compound & symmetry & functional & remark & result & measured \\
\hline
tetragonal Cr2 Ta5 V1 & I4/mmm & DFT (PBEsol) & - & density 14.21 g cm⁻³; average nearest-neighbor distance ⟨dNN⟩ 2.694 Å; unit-cell parameter a 4.413 Å; c lattice constant 12.72 Å; mean bond length at the V site for 8-fold coordination 2.771 Å; mean bond length at the Ta site for 8-fold coordination 2.730 Å & - \\
orthorhombic Fe3 Ni2 Pd3 & Cmmm & DFT (PBEsol) & - & density 10.05 g cm⁻³; average nearest-neighbor distance ⟨dNN⟩ 2.567 Å; unit-cell parameter a 7.274 Å; b lattice parameter 7.467 Å; c lattice constant 3.675 Å; mean bond length at the Pd site for 12-fold coordination 2.610 Å & - \\
cubic Co4 Fe8 Ge1 Si3 & P-43m & DFT (PBEsol) & - & density 8.122 g cm⁻³; average nearest-neighbor distance ⟨dNN⟩ 2.395 Å; unit-cell parameter a 5.557 Å; mean bond length at the Ge site for 8-fold coordination 2.430 Å; mean bond length at the Si site for 8-fold coordination 2.399 Å & - \\
tetragonal O8 Si3 Sn1 & P-4m2 & r2SCAN meta-GGA & - & density 2.365 g cm⁻³; average nearest-neighbor distance ⟨dNN⟩ 1.629 Å; unit-cell parameter a 5.414 Å; c lattice constant 7.928 Å; mean bond length at the Si site for 4-fold coordination 1.610 Å; mean bond length at the Sn site for 4-fold coordination 1.892 Å & - \\
monoclinic Hf1 O8 Ti2 Zr1 & P2 & r2SCAN meta-GGA & - & density 6.487 g cm⁻³; average nearest-neighbor distance ⟨dNN⟩ 1.927 Å; unit-cell parameter a 4.893 Å; b lattice parameter 5.173 Å; c lattice constant 5.030 Å; β angle of the conventional unit cell 97.17 deg & - \\
orthorhombic Hf1 Se1 Te3 & Ama2 & r2SCAN meta-GGA & - & density 6.963 g cm⁻³; average nearest-neighbor distance ⟨dNN⟩ 2.804 Å; unit-cell parameter a 7.248 Å; b lattice parameter 9.399 Å; c lattice constant 8.966 Å; mean bond length at the Te site for 3-fold coordination 2.931 Å & - \\
orthorhombic Co3 Cu3 Ti2 & Fmmm & r2SCAN meta-GGA & - & density 8.215 g cm⁻³; average nearest-neighbor distance ⟨dNN⟩ 2.472 Å; unit-cell parameter a 6.714 Å; b lattice parameter 7.259 Å; c lattice constant 7.684 Å; mean bond length at the Cu site for 12-fold coordination 2.555 Å & - \\
Ti4Rh8NiPd3 & I4/mmm & r2SCAN meta-GGA & - & density 10.34 g cm⁻³; average nearest-neighbor distance ⟨dNN⟩ 2.653 Å; unit-cell parameter a 7.741 Å; c lattice constant 7.463 Å; mean bond length at the Ni site for 12-fold coordination 2.666 Å; mean bond length at the Pd site for 12-fold coordination 2.717 Å & - \\
orthorhombic Ag2 Co7 Cu1 & Amm2 & r2SCAN meta-GGA & - & density 9.150 g cm⁻³; average nearest-neighbor distance ⟨dNN⟩ 2.459 Å; unit-cell parameter a 4.021 Å; b lattice parameter 2.627 Å; c lattice constant 23.77 Å; mean bond length at the Ag site for 10-fold coordination 2.738 Å & - \\
rhombohedral Ag2 Br6 Mn1 Sn1 & R-3 & DFT (PBEsol) & - & density 5.298 g cm⁻³; average nearest-neighbor distance ⟨dNN⟩ 2.704 Å; unit-cell parameter a 7.075 Å; c lattice constant 18.84 Å; mean bond length at the Ag site for 6-fold coordination 2.848 Å & - \\
monoclinic Ag1 Fr2 Na1 S2 & C2/m & r2SCAN meta-GGA & - & density 4.949 g cm⁻³; average nearest-neighbor distance ⟨dNN⟩ 2.819 Å; mean bond length at the Ag site for 2-fold coordination 2.364 Å; mean bond length at the Na site for 2-fold coordination 2.620 Å & - \\
monoclinic Cu4 Fe1 Ga3 S8 & C2 & r2SCAN meta-GGA & - & density 4.343 g cm⁻³; average nearest-neighbor distance ⟨dNN⟩ 2.283 Å; unit-cell parameter a 7.507 Å; b lattice parameter 10.52 Å; c lattice constant 7.508 Å; β angle of the conventional unit cell 90.06 deg & - \\
V6ZnHgN & I4/mmm & r2SCAN meta-GGA & - & density 8.305 g cm⁻³; average nearest-neighbor distance ⟨dNN⟩ 2.284 Å; unit-cell parameter a 5.748 Å; c lattice constant 14.18 Å; mean bond length at the Zn site for 12-fold coordination 2.734 Å; mean bond length at the Hg site for 12-fold coordination 2.784 Å & - \\
orthorhombic Al8 C1 N4 S2 Si1 & Amm2 & r2SCAN meta-GGA & - & density 2.836 g cm⁻³; average nearest-neighbor distance ⟨dNN⟩ 2.009 Å; unit-cell parameter a 6.830 Å; b lattice parameter 6.758 Å; c lattice constant 9.541 Å; mean bond length at the C site for 4-fold coordination 1.957 Å & - \\
orthorhombic Ce1 Ni1 Si4 & Cmcm & r2SCAN meta-GGA & - & density 5.303 g cm⁻³; average nearest-neighbor distance ⟨dNN⟩ 2.473 Å; unit-cell parameter a 3.836 Å; b lattice parameter 17.39 Å; c lattice constant 5.843 Å; ⟨dNN⟩ for Si 2.392 Å & - \\
monoclinic Co1 Ge4 Ir2 Pt1 Si4 & P2/m & DFT (PBEsol) & - & density 9.164 g cm⁻³; average nearest-neighbor distance ⟨dNN⟩ 2.417 Å; unit-cell parameter a 7.059 Å; b lattice parameter 4.019 Å; c lattice constant 7.089 Å; β angle of the conventional unit cell 110.3 deg & - \\
MnAg6Pt2 & Immm & DFT (PBEsol) & - & density 12.67 g cm⁻³; average nearest-neighbor distance ⟨dNN⟩ 2.737 Å; unit-cell parameter a 4.073 Å; b lattice parameter 8.294 Å; c lattice constant 8.475 Å; mean bond length at the Pt site for 12-fold coordination 2.828 Å & - \\
rhombohedral Al1 Cr3 Mn1 Se8 Zn1 & R3m & HSE06 hybrid DFT & - & density 5.179 g cm⁻³; average nearest-neighbor distance ⟨dNN⟩ 2.510 Å; unit-cell parameter a 7.524 Å; c lattice constant 18.35 Å; mean bond length at the Mn site for 4-fold coordination 2.514 Å; mean bond length at the Zn site for 4-fold coordination 2.486 Å & - \\
orthorhombic Ga2 Ir1 V3 Zr2 & Imm2 & r2SCAN meta-GGA & doubtful & density 8.443 g cm⁻³; average nearest-neighbor distance ⟨dNN⟩ 2.676 Å; unit-cell parameter a 4.393 Å; b lattice parameter 4.568 Å; c lattice constant 13.07 Å; mean bond length at the Zr site for 14-fold coordination 2.990 Å & - \\
orthorhombic As1 La4 P1 Te2 & Pmm2 & r2SCAN meta-GGA & - & density 6.038 g cm⁻³; average nearest-neighbor distance ⟨dNN⟩ 3.037 Å; unit-cell parameter a 4.396 Å; b lattice parameter 6.320 Å; c lattice constant 9.075 Å; mean bond length at the As site for 6-fold coordination 3.068 Å & - \\
tetragonal Co2 Cr2 Nb3 V1 & I4mm & r2SCAN meta-GGA & doubtful: a missing or small moment may come from starting with too little spin, or none & density 8.322 g cm⁻³; average nearest-neighbor distance ⟨dNN⟩ 2.581 Å; unit-cell parameter a 4.300 Å; c lattice constant 11.90 Å; mean bond length at the V site for 14-fold coordination 2.771 Å; mean bond length at the Nb site for 14-fold coordination 2.795 Å & - \\
Hf3TiZr4O4 & P3m1 & r2SCAN meta-GGA & - & density 9.150 g cm⁻³; average nearest-neighbor distance ⟨dNN⟩ 2.274 Å; unit-cell parameter a 6.412 Å; c lattice constant 5.160 Å; mean bond length at the Hf site for 3-fold coordination 2.283 Å; mean bond length at the Ti site for 3-fold coordination 2.217 Å & - \\
trigonal K5 Na1 P2 & P3m1 & DFT (PBEsol) & - & density 1.777 g cm⁻³; average nearest-neighbor distance ⟨dNN⟩ 3.144 Å; unit-cell parameter a 5.594 Å; c lattice constant 9.670 Å; mean bond length at the Na site for 9-fold coordination 3.480 Å; mean bond length at the K site for 9-fold coordination 3.522 Å & - \\
trigonal Br2 Cl3 Cs2 F1 & P3m1 & HSE06 hybrid DFT & - & density 2.481 g cm⁻³; average nearest-neighbor distance ⟨dNN⟩ 2.508 Å; unit-cell parameter a 5.421 Å; c lattice constant 14.49 Å; ⟨dNN⟩ for F 1.997 Å; ⟨dNN⟩ for Cl 2.370 Å & - \\
rhombohedral Ir1 Pd3 Yb2 & R-3m & r2SCAN meta-GGA & - & density 13.36 g cm⁻³ & - \\
orthorhombic Ir1 Pd10 Zn5 & Immm & r2SCAN meta-GGA & - & density 11.37 g cm⁻³; average nearest-neighbor distance ⟨dNN⟩ 2.642 Å; unit-cell parameter a 7.122 Å; b lattice parameter 8.051 Å; c lattice constant 8.067 Å; mean bond length at the Ir site for 12-fold coordination 2.746 Å & - \\
orthorhombic O4 Ti1 W1 & Pnc2 & r2SCAN meta-GGA & - & density 7.562 g cm⁻³; average nearest-neighbor distance ⟨dNN⟩ 1.948 Å; unit-cell parameter a 4.978 Å; b lattice parameter 4.624 Å; c lattice constant 5.642 Å; mean bond length at the W site for 6-fold coordination 1.979 Å & - \\
monoclinic La1 Lu2 N6 Y3 & C2 & r2SCAN meta-GGA & - & density 7.810 g cm⁻³; average nearest-neighbor distance ⟨dNN⟩ 2.393 Å; unit-cell parameter a 6.032 Å; b lattice parameter 10.44 Å; c lattice constant 6.010 Å; β angle of the conventional unit cell 109.4 deg & - \\
monoclinic AlNbO4 & C2/m & HSE06 hybrid DFT & - & density 4.365 g cm⁻³; average nearest-neighbor distance ⟨dNN⟩ 1.854 Å; unit-cell parameter a 12.11 Å; b lattice parameter 3.757 Å; c lattice constant 6.456 Å; β angle of the conventional unit cell 107.7 deg & a = 12.156, b = 3.735, c = 6.489 Å (X-ray powder diffraction, on the paper's own axes) \\
orthorhombic Ru6 Ta2 Ti3 W1 & Immm & r2SCAN meta-GGA & - & density 11.98 g cm⁻³; average nearest-neighbor distance ⟨dNN⟩ 2.635 Å; unit-cell parameter a 4.307 Å; b lattice parameter 6.448 Å; c lattice constant 12.94 Å; mean bond length at the Ta site for 8-fold coordination 2.663 Å & - \\
rhombohedral Ag1 Cu3 In4 Te8 & R3m & r2SCAN meta-GGA & - & density 5.923 g cm⁻³; average nearest-neighbor distance ⟨dNN⟩ 2.666 Å; unit-cell parameter a 8.900 Å; c lattice constant 21.81 Å; mean bond length at the Cu site for 4-fold coordination 2.607 Å; mean bond length at the Ag site for 4-fold coordination 2.774 Å & - \\
Ta2Cr3Mn & Cmmm & r2SCAN meta-GGA & - & density 11.79 g cm⁻³; average nearest-neighbor distance ⟨dNN⟩ 2.523 Å; unit-cell parameter a 4.253 Å; b lattice parameter 12.62 Å; c lattice constant 3.007 Å; mean bond length at the Cr site for 8-fold coordination 2.596 Å & - \\